First-principles data

According to r²SCAN, In3Ga4BP8 (space group P3m1) has a calculated bandgap of 0.00 eV. According to LDA, tetragonal Ni₉GeSb₂ (space group P4/mmm) ([001] axis strained uniaxially by -1%) has a calculated bandgap of 0.00 eV. According to HSE, Ga2Al4N3P3 (space group Cm) (+2% biaxial strain in the (100) plane, other dimensions held) has a calculated bandgap of 1.05 eV. At the HSE level, tetragonal LiZn₂GaS₄ (space group I-42m) (-2.4% equibiaxial strain in (100), other strain components zero) shows a calculated bandgap of 3.93 eV. At the HSE level, Si2Se3 (space group P-31m) shows a calculated bandgap of 0.00 eV. At the B3PW91 level, triclinic TlC₄O₂F₂ (space group P-1) shows a calculated bandgap of 4.34 eV. According to HSE, trigonal Pt₄SnS₆Se₄ (space group P3m1) (at a pressure of 0.5 GPa) has a calculated bandgap of 0.67 eV. At the r²SCAN level, In7GaP5Sb3 (space group R3m) (on the lattice of In7GaAs5Sb3) shows a calculated bandgap of 0.00 eV. At the PBEsol+DMFT level, orthorhombic MnPt₃O₆ (space group Cmmm) (remark: not the ground state) shows a calculated bandgap of 0.26 eV. At the HSE level, Cu2MnSn (space group Fm-3m) (spins parallel) shows a calculated bandgap of 0.00 eV. At the WC level, NbPt6Sn (space group P4/mmm) shows a calculated bandgap of 0.00 eV. At the r²SCAN level, PbTiGeO5 (space group C2/c) (at 8 GPa) shows a calculated bandgap of 2.09 eV. According to HSE, orthorhombic InGa₆As₅Sb₂ (space group Imm2) has a calculated bandgap of 0.48 eV. At the rVV10 level, cubic ScPtCuGa (space group F-43m) shows a calculated bandgap of 0.00 eV. According to HSE, orthorhombic IrIn₂BiO₈ (space group Cmmm) ((001) biaxial strain, ε = +1.6%) has a calculated bandgap of 1.40 eV. According to GGA-PBEsol, orthorhombic Cu₂Zn₂SSe₃ (space group Cmmm) has a calculated bandgap of 0.00 eV. At the r2SCANh level, monoclinic K₂Fe₂AlGaH₁₂ (space group C2) ((001) biaxial strain, ε = +3%) shows a calculated bandgap of 2.83 eV. According to HISS, tetragonal ScPt₃Ge (space group P4mm) has a calculated bandgap of 0.00 eV. At the r²SCAN level, tetragonal Ti₃Au₅ (space group P4/mmm) shows a calculated bandgap of 0.00 eV. According to HSE, cubic TaCo₂ (space group Fd-3m) (at a pressure of 3 GPa) has a calculated bandgap of 0.00 eV. At the r²SCAN level, orthorhombic FeAu₂In (space group Pmmm) shows a calculated bandgap of 0.00 eV. At the HSE level, tetragonal CrPt₂Cd (space group P4/mmm) shows a calculated bandgap of 0.00 eV. According to TASK, LiNbO3-type ZnGeO₃ (space group R3c) (at a pressure of 1.5 GPa) has a calculated bandgap of 3.22 eV. According to HISS, Hf2WNi4Ge4 (space group Immm) has a calculated bandgap of 0.00 eV. According to DD-RSH-CAM, orthorhombic MgCdZnHgS₄ (space group Pmm2) (in the MgCdZnHgSe₄ lattice) has a calculated bandgap of 2.08 eV. According to HSE, åkermanite (Ca₂MgSi₂O₇) has a calculated bandgap of 6.26 eV. Experimentally, it has an optical gap of 7.0 eV (roughly, between 10 K and room temperature, from the excitation spectra of Eu²⁺). At the HISS level, orthorhombic LuGe (space group Cmcm) shows a calculated bandgap of 0.00 eV. According to MS1, tetragonal Cs₅CoSO₂ (space group P4/mmm) has a calculated bandgap of 0.78 eV. According to r²SCAN, CoAgAu5 (space group R3m) (no spin) has a calculated bandgap of 0.00 eV. According to r²SCAN, A15 Cr₃Ge ((111) biaxial strain, ε = -1.5%) has a calculated bandgap of 0.00 eV. In experiments on unstrained Cr3Ge (A15, Pm-3n), the band gap is 0 eV (a metal, no gap). According to HSE12, WC-type NbN (space group P-6m2) (+2.25% shear, axes [1-100] and [0001]) has a calculated bandgap of 0.00 eV. When unstrained NbN (phase not stated) is measured, the band gap is 0 eV (a metal, no gap). At the r²SCAN level, rhombohedral La₂AlInO₆ (space group R-3) (in the La₂ScAlO₆ lattice) shows a calculated bandgap of 5.10 eV.